Within rVV10, a 2D form of SnZnTe2 [P6_3mc, no. 186] (1 layer) is found to have a hole mass (harmonic mean over directions) of 0.175 m_e.
A Cr dopant on an Al site (4-fold site) in mullite-type Bi2Al4O9 (1 in 8) was studied in HSE06, where its substitution energy equals 3.5 eV.
A neutral Ti-on-La antisite in LaTi2Rh2 [I4/mmm] (25-atom cell) was studied in r²SCAN (remark: doubtful: a missing or small moment may come from starting with too little spin, or none), where its density of states within about 0.4 eV of the Fermi level equals 0.950 states/eV per atom.
Within r²SCAN, Nb substituting for U in Cs2UO4 [I4/mmm] (1 in 5) is found to have a theoretical widest gap near the Fermi level of 1.999 eV and a theoretical gap between filled and empty levels of 0.000 eV.
Within HSE12s, the (110) surface of Ti2MoPd [Fm-3m] (8.8 Å film) is found to have a theoretical band gap of 0.0 eV.
Se2PtS6 [C2/m, no. 12] was studied in AK13, where its electron effective mass equals 0.96 electron masses.
Within optB88-vdW, a K dopant on an Y site in M-yttrium tantalate (1 in 8) is found to have a net spin moment of the cell of 2 μB and a largest spin moment on one atom of 0.495 μB.
Within LDA, CuClI [P-1] (remark: doubtful: it includes the strain energy of another functional's geometry) is found to have a formation energy of -0.6 eV per atom.
Within N12, PtAuSn4(101) [P4/mmm, no. 123] (3.8 Å film) (remark: doubtful: it includes the strain energy of another functional's geometry) is found to have a surface energy of 0.5 J/m².
Sb6SSe3Te5 [Cm, no. 8] was studied in r2SCAN+D3(BJ), where its volume equals 30 Å³ per atom.
An I dopant on a S site in titanium monosulfide [P-6m2, no. 187] (1 in 27) was studied in LDA (remark: doubtful: it includes the strain energy of another functional's geometry), where its substitution energy equals 3.6 eV.
A C dopant on a N site (site 2 of 6) in ordered Zr0.5Ti0.5N [P3m1, no. 156] (16.7% C) was studied in r²SCAN, where its density of states within about 0.4 eV of the Fermi level equals 0.339 states/eV per atom.
Within HSE06, Ta4V4GaGe3 [P2/m, no. 10] is found to have a density of states within about 0.4 eV of the Fermi level of 0.430 states/eV per atom and an energy of mixing from TaVGa and TaVGe in the Imma structure of -11.71 meV/atom.
ScCrAs2 [R-3m, no. 166] was studied in SevenNet-l3i5 (machine-learned potential), where its shear modulus (Hill average) equals 38.21 GPa, its Young's modulus (Hill average) equals 96.59 GPa, its elastic constant C11 equals 135.4 GPa, its elastic constant C12 equals 48.13 GPa, its elastic constant C13 equals 50.83 GPa and its elastic constant C33 equals 72.49 GPa.
A 2D form of Co2TeO3Cl2 was studied in HSE06, where its electron affinity equals 4.9 eV.
Ir3RhAl12 [Imm2, no. 44] was studied in r²SCAN, where its volume equals 15 Å³ per atom.
Ta2Pd [P4/nmm, no. 129] was studied in HSE06, where its density of states within about 0.2 eV of the Fermi level equals 0.682 states/eV per atom.
Within HSE03, the (11-20) surface of Sc2Zr3Zn2 [R3m] (7.2 Å film) is found to have a work function of 3.9 eV.
The (010) surface of Ni2B [Pnma] (9.6 Å film) was studied in HSE06, where its theoretical band gap equals 0.0 eV. In experiments on bulk Ni2B (I4/mcm), the band gap is 0 eV (metallic, no gap).
Within r²SCAN, the (11-20) surface of TiSiC2 [P3m1] (9.7 Å film) is found to have an ionization energy of 4.3 eV.
Within HSE06, NiCu15 [P-6m2, no. 187] is found to have a density of states within about 0.4 eV of the Fermi level of 0.244 states/eV per atom.
A neutral H vacancy defect in barium nitride hydride [R3m, no. 160] (28-atom cell, from the pure elements) was studied in MACE-MPA-0 (machine-learned potential), where its formation energy equals 0.8 eV.
Within HSE06, Ni2In3 [P-3m1, no. 164] (remark: doubtful: it includes the strain energy of another functional's geometry) is found to have a formation energy of -0.3 eV per atom. Measurements on it find a formation enthalpy of -104 kJ/mol (at 298 K).
In6GaAs7 [R3m, no. 160] was studied in PET-OMat-S (machine-learned potential), where its bulk modulus equals 49 GPa.
A 2D form of B2S2O9 was studied in r²SCAN, where its ionization energy equals 10.0 eV.
Be substituting for Mg in MgHg2Te3 [Imm2] (1 in 5) was studied in r²SCAN, where its lattice constant a equals 4.602 Å, its lattice constant b equals 13.73 Å, its lattice constant c equals 6.448 Å, its mean distance from the doped site to its 4 nearest neighbours equals 2.495 Å and its change in volume per atom equals -2.666 %.
Within BEEF-vdW, CrIr(100) [Cmmm, no. 65] (11.4 Å film) (remark: doubtful) is found to have a density of states within about 0.2 eV of the Fermi level of 1.091 states/eV per atom, a spin polarisation near the Fermi level of 10.56 % and a largest spin moment on one atom of 2.764 μB.
Within r²SCAN, Sc3Ru2Pt [P4/mmm, no. 123] is found to have a volume of 17 Å³ per atom.
A Ni dopant on a Sn site in Pd2Sn [Pnma, no. 62] (1 in 8) was studied in PBEsol, where its density of states within about 0.4 eV of the Fermi level equals 0.513 states/eV per atom.
LaRu2GeSi [I4mm, no. 107] was studied in r²SCAN, where its density of states within about 0.4 eV of the Fermi level equals 0.443 states/eV per atom.
Within r2SCAN+rVV10, a Ca dopant on a Cu site in chalcopyrite copper gallium sulfide (1 in 10) is found to have a theoretical widest gap near the Fermi level of 1.142 eV and a theoretical gap between filled and empty levels of 0.000 eV. When undoped CuGaS2 (chalcopyrite, I-42d) is measured, the band gap is 2.4 eV (300 K).
Within r²SCAN, a neutral Ti antisite on the Ir site (8-fold site) in MgTi2FeIr2Ga2 [P-4m2, no. 115] (32-atom cell, from the pure elements) is found to have a formation energy of 2.8 eV.